DFT results

Within PBE+U, LiSbVO$_{4}$ (P4$_{3}$22, tetragonal) is found to have a cell parameter a of 6.518 Å and a lattice parameter c of 8.635 Å. Within GGA-PBE, ordered VNiSn$_{0.25}$Si$_{0.75}$ (P$\bar{4}$3m, cubic) is found to have a cell parameter a of 5.587 Å, a crystal density of 6.109 g/cm³, an average nearest-neighbour interatomic distance of 2.375 Å, a shortest bond length from V to its first coordination sphere of 2.282 Å and a first-shell V bond distance (max.) of 2.468 Å. Within GGA-PBEsol, IrCu$_{5}$ (R$\bar{3}$m, rhombohedral) is found to have a cell parameter a of 4.299 Å, a lattice parameter c of 14.55 Å, a crystal density of 10.91 g/cm³, an average nearest-neighbour interatomic distance of 2.386 Å, a shortest bond length from Cu to its first coordination sphere of 2.352 Å and a first-shell Cu bond distance (max.) of 2.535 Å. Within GGA-PBEsol, CeRu2Si2 (I4/mmm, No. 139) (ε_biax = -0.5% in the (001) plane) is found to have a cell parameter a of 4.134 Å, a lattice parameter c of 9.633 Å, a crystal density of 8.039 g/cm³, an average nearest-neighbour interatomic distance of 2.527 Å, a shortest bond length from Ru to its first coordination sphere of 2.365 Å and a first-shell Ru bond distance (max.) of 2.365 Å. In experiments on unstrained CeRu2Si2 (I4/mmm), a = 4.19, c = 9.78 Å. Within GGA-PBEsol, Ge2SnSiO8 (Immm) (-1.6% biaxial strain in the (010) plane) is found to have a cell parameter a of 5.756 Å, a lattice parameter b of 6.297 Å, a lattice parameter c of 6.285 Å, a crystal density of 6.123 g/cm³, an average nearest-neighbour interatomic distance of 1.833 Å and a shortest bond length from Sn to its first coordination sphere of 1.970 Å. Si (C2/m, monoclinic) was studied in GGA-PBE, where its cell parameter a equals 13.93 Å, its lattice parameter b equals 3.872 Å, its lattice parameter c equals 6.369 Å, its crystal density equals 2.188 g/cm³, its average nearest-neighbour interatomic distance equals 2.352 Å and its lattice angle β of the conventional cell equals 96.84 degrees. In the lab, Si (cubic, Fd-3m) shows a density of 2.33 g/cm³ (298 K). Within GGA-PBEsol, TaSiC$_{2}$ (P6$_{3}$mc, hexagonal) (+0.75% biaxial strain in the (0001) plane) is found to have a cell parameter a of 3.214 Å, a lattice parameter c of 11.01 Å, a crystal density of 7.862 g/cm³, an average nearest-neighbour interatomic distance of 1.964 Å, a shortest bond length from Ta to its first coordination sphere of 2.046 Å and a first-shell Ta bond distance (max.) of 2.148 Å. Within GGA-PBE, Ba$_{3}$ZrTi$_{2}$O$_{9}$ (Cmmm, orthorhombic) is found to have a cell parameter a of 5.788 Å, a lattice parameter b of 17.36 Å, a lattice parameter c of 4.123 Å, a crystal density of 5.955 g/cm³, an average nearest-neighbour interatomic distance of 2.177 Å and a shortest bond length from O to its first coordination sphere of 1.979 Å. GaBPSb (R3m, rhombohedral) was studied in GGA-PBE, where its cell parameter a equals 3.806 Å, its lattice parameter c equals 18.82 Å, its crystal density equals 4.922 g/cm³ and its average nearest-neighbour interatomic distance equals 2.155 Å. Bi$_{4}$Ti$_{3}$O$_{12}$ (C2/m, monoclinic) (-0.8% biaxial strain in the (001) plane) was studied in GGA-PBE, where its cell parameter a equals 5.504 Å, its lattice parameter b equals 5.405 Å, its lattice parameter c equals 17.11 Å, its crystal density equals 7.692 g/cm³, its average nearest-neighbour interatomic distance equals 2.000 Å and its shortest bond length from O to its first coordination sphere equals 1.790 Å. Experimentally, unstrained Bi4Ti3O12 (phase not stated) has a density of 7.8 g/cm³ (single crystal, pycnometric). Ba$_{3}$Ni$_{4}$Sn$_{8}$ (C2/m, monoclinic) was studied in GGA-PBE, where its cell parameter a equals 17.56 Å, its lattice parameter b equals 6.689 Å, its lattice parameter c equals 6.458 Å and its lattice angle β of the conventional cell equals 97.60 degrees. Within GGA-PBE, Sm$_{2}$Co$_{12}$TlSn$_{11}$ (P$\bar{6}$m2, hexagonal) is found to have a cell parameter a of 5.413 Å and a lattice parameter c of 17.28 Å.